Computed values

germanium diselenide (P3121) | r2SCAN | volume: 27.4 Å³ per atom
PbCdSTe (R3m), under 0.5 GPa pressure | HSE06 | change in volume: -0.879 %
TaNbMn2Cr2 (Imm2) | r2SCAN (remark: doubtful) | volume: 13.7 Å³ per atom
Sr2In6Ge (P-3m1) | HSE06 | density of states within about 0.2 eV of the Fermi level: 0.425 states/eV per atom | shear modulus (Hill average): 17.85 GPa | Young's modulus (Hill average): 46.63 GPa | elastic constant C11: 64.01 GPa | elastic constant C12: 27.27 GPa | elastic constant C13: 29.60 GPa
Ni2Cu3Au3 (P2/m), with the lattice vectors of Pt2Cu3Au3 | r2SCAN | mean distance to the nearest neighbour: 2.654 Å | mean distance from the Ni site to its 12 nearest neighbours: 2.695 Å
SrOsF6 (R-3), with the lattice vectors of BaOsF6 | r2SCAN-L | net moment: 0.25 μB per atom
Co3Pt2Ni (P3m1), on the lattice of Ru3Pt2Ni | OFR2 | density of states within about 0.2 eV of the Fermi level: 0.994 states/eV per atom | spin polarisation near the Fermi level: -63.88 % | largest spin moment on one atom: 2.063 μB
In2CaGe (Fm-3m) | OFR2 | volume: 24.7 Å³ per atom
Ge6SnSe8 (R-3), sheared by +3.6% between the [1-100] and [0001] axes | r2SCAN+rVV10 | mean distance to the nearest neighbour: 2.538 Å | shortest distance from Sn to its first shell of neighbours: 2.721 Å | longest distance from Sn to its first shell of neighbours: 2.728 Å
indium(III) antimonide | PET-OMat-S (machine-learned potential) | bulk modulus: 37 GPa [observed: bulk modulus = 48.1 GPa (single crystal, 0 K, ultrasonic pulses)]
MgSc2Ir (P4/mmm) | PET-OMat-S (machine-learned potential) | volume: 20.4 Å³ per atom
Mg2AuInS4 (I-42m), ε_biax = +1% in the (001) plane | r2SCAN | volume: 23.4 Å³ per atom
cubic triniobium tin, uniaxial [001] strain of +0.8% | r2SCAN | density: 8.845 g/cm³ | mean distance to the nearest neighbour: 2.702 Å | shortest distance from Sn to its first shell of neighbours: 2.960 Å | longest distance from Sn to its first shell of neighbours: 2.970 Å | mean transverse strain: -0.399 % [observed: unstrained Nb3Sn (Cr3Si type, Pm-3n): density = 8.92 g/cm³ (from X-ray cell, X-ray density)]
Sc4PtInAlGa (R3m) | r2SCAN | density: 6.180 g/cm³ | mean distance to the nearest neighbour: 2.800 Å | lattice constant a: 4.774 Å | lattice constant c: 23.95 Å | mean distance from the In site to its 14 nearest neighbours: 3.170 Å
Ti3Co2Au3 (P-62m) | MACE-MPA-0 (machine-learned potential) | shear modulus (Hill average): 53.93 GPa | Young's modulus (Hill average): 144.8 GPa | elastic constant C11: 254.7 GPa | elastic constant C12: 130.2 GPa | elastic constant C13: 112.3 GPa | elastic constant C33: 186.3 GPa
Sc2VPO8 (I-4m2), under 3 GPa pressure | AM05 | hole mass (harmonic mean over directions): 4.164 m_e
Ni6AlGaSi4 (P6/mmm) | HSE06 | density of states within about 0.4 eV of the Fermi level: 0.246 states/eV per atom | shear modulus (Hill average): 87.36 GPa | Young's modulus (Hill average): 224.4 GPa | elastic constant C11: 290.3 GPa | elastic constant C12: 120.1 GPa | elastic constant C13: 95.44 GPa
Ba4Mg3Li (P4/mmm) | HSE06 | calculated band gap: 0.00 eV
LaSiO (R-3m) | optB88-vdW | calculated band gap: 0.63 eV
Hf2NbS3Te3 (P3m1), -3% biaxial strain in the (0001) plane, other dimensions held | r2SCAN+D3(BJ) (remark: doubtful) | energy relative to the unstrained cell: 19.42 meV/atom
ZrSnSSe3 (Cm), ε_biax = +1.6% in the (100) plane | HSE06+D3(BJ) | volume: 24.4 Å³ per atom
ZrSeS (P-4m2), +1% uniaxial strain along [100] | r2SCAN | volume: 25.4 Å³ per atom
La2Cu3Sn6 (I4mm) | N12 | density of states within about 0.4 eV of the Fermi level: 0.434 states/eV per atom
In5AlN4P2 (P3m1) | PET-OMAD-S (machine-learned potential) | volume: 17.5 Å³ per atom
Ba2PtIrSb2 (P-6m2) | r2SCAN | volume: 29.6 Å³ per atom
C24H12Cl4N4O2S8 (P-1) | rVV10 | lowest optical phonon at the zone centre (negative if imaginary): 33.96 cm⁻¹
Nb2Au4Cd3 (P-3m1) | HSE06 | energy of formation: 0.04 eV per atom
potassium niobium oxide (Amm2), under 7.5 GPa pressure | AM05 (remark: doubtful) | hole mass (harmonic mean over directions): 1.427 m_e
Hf2W2N3 (Imm2) | mBEEF (remark: doubtful: it includes the strain energy of another functional's geometry) | energy of formation: -0.77 eV per atom
Pd7GeSi6 (P4/mmm) | r2SCAN | density of states within about 0.4 eV of the Fermi level: 0.336 states/eV per atom
InGaB2As4 (P1) | r2SCAN | density: 5.478 g/cm³ | mean distance to the nearest neighbour: 2.244 Å | lattice constant a: 7.648 Å | lattice constant b: 7.649 Å | lattice constant c: 8.304 Å
La2SnBr2 (R-3m) | rVV10 | volume: 36.0 Å³ per atom